Calculated properties

PBEsol run on Mn2FePtNi8 in Cm, -1.6% biaxial strain in the (100) plane finished: volume = 11.0 Å³ per atom
SevenNet-l3i5 (machine-learned potential) run on Y4CGe2 in I4/mmm finished: volume = 24.0 Å³ per atom
PBEsol run on AgGaTe₂ in Amm2, -2.4% uniaxial strain along [010] finished: volume = 30.1 Å³ per atom [measured: unstrained AgGaTe2 (I-42d): volume 29.51 Å³/atom (diffraction)]
r2SCAN run on CuAgCdPbSe2Te2 in P1 finished: volume = 29.9 Å³ per atom
HSE06 run on SrHfO₃ in Cmcm finished: volume = 20.9 Å³ per atom
vdW-DF-C09 run on SbBPAs in R3m finished: volume = 18.6 Å³ per atom
PBEsol run on TiMoInC in P6₃mc finished: volume = 14.3 Å³ per atom
r2SCAN run on Cu₃AgGe₂S₄Se₂ in P1 finished: volume = 20.3 Å³ per atom
LDA run on ordered Zr₀.₇₅Ti₀.₂₅O₂ in P4̄3m finished: volume = 10.6 Å³ per atom
PBEsol run on CaIr₂In₂ in I4/mmm, +1% uniaxial strain along [001] finished: volume = 21.2 Å³ per atom
PBEsol run on BaSrZrTaO₆ in I4̄m2 finished: volume = 13.8 Å³ per atom
PBEsol run on MgMoF₆ in P3̄1c, -0.8% biaxial strain in the (0001) plane finished: volume = 12.9 Å³ per atom